[HSE06] orthorhombic Ba3GeSe5 [Pnma]: theoretical lowest direct bandgap = 2.42 eV, theoretical band gap with SOC = 2.28 eV
[HSE06] trigonal BiAlRhO6 [P-31c]: theoretical lowest direct bandgap = 0.87 eV
[HSE06] HoCrO3 [Pnma] (remark: 4f levels left out): theoretical lowest direct bandgap = 4.51 eV; vs observed: band gap 3.26 eV (orthorhombic GdFeO3-type perovskite, powder, 300 K, UV-Vis-NIR absorption)
[r2SCAN+rVV10] monoclinic Sr4PBr5 [C2/m]: theoretical lowest direct bandgap = 2.31 eV
[HSE06] triclinic C13H13N3O5 [P-1]: theoretical lowest direct bandgap = 2.07 eV, theoretical band gap with SOC = 2.06 eV
[HSE06] Rb3La2NdTe6 [C2/m] (remark: 4f levels left out): theoretical lowest direct bandgap = 2.55 eV
[HSE06] orthorhombic Ba3Al2As4 [Pnma]: theoretical lowest direct bandgap = 1.75 eV, theoretical band gap with SOC = 1.69 eV
[HSE06] monoclinic BaWN3 [P2]: theoretical lowest direct bandgap = 2.10 eV, theoretical band gap with SOC = 1.75 eV, theoretical minimum vertical band gap in the presence of SOC = 2.11 eV
[HSE06] C14H14CoO7 [C2/c]: theoretical lowest direct bandgap = 3.76 eV
[r²SCAN] α-AlO(OH): theoretical lowest direct bandgap = 6.58 eV
[r2SCAN+rVV10] monoclinic CsRbTlCl3 [P21/m]: theoretical lowest direct bandgap = 3.72 eV, theoretical band gap with SOC = 3.53 eV
[HSE06] NaZn2GaCl6 [C2/c]: theoretical lowest direct bandgap = 4.32 eV, theoretical band gap with SOC = 4.32 eV